DFT results

LiO2Cl, S substituting for Cl in a sheet, 1 in 8 by DFT (LDA) (remark: doubtful) → electron affinity χ 2.80 eV
VLiSi2O6 pyroxene, (001) surface, t_film = 7.4 Å by DFT-HSE06 (remark: doubtful) → electron affinity χ 5.88 eV
epsilon-InSe, two-dimensional structure, thickness of 2 layers by r2SCAN+D3(BJ) → electron affinity χ 4.41 eV [experimental value: InSe (layered, R3m): electron affinity = 4.45 eV (few layers)]
K2HgGeSe4 in I-42m, (100) surface, 15.9 Å film by DFT-PBEsol → electron affinity χ 4.02 eV
ScRbGeCl6 in P312, No. 149, (11-20) surface, t_film = 10.0 Å by DFT-r2SCAN → electron affinity χ 3.50 eV
Sc2S3 in C2/c, No. 15, (010) surface, t_film = 21.7 Å by r2SCAN+D3(BJ) → electron affinity χ 4.42 eV
Bi4Sb2SeTe8, sheet by DFT-r2SCAN → electron affinity χ 4.41 eV
Rh2O3(II)-type Ga2O3, (010) surface, t_film = 10.0 Å by HSEsol → electron affinity χ 5.15 eV [experimental value: Ga2O3 (C2/m): electron affinity = 4 eV (approximate)]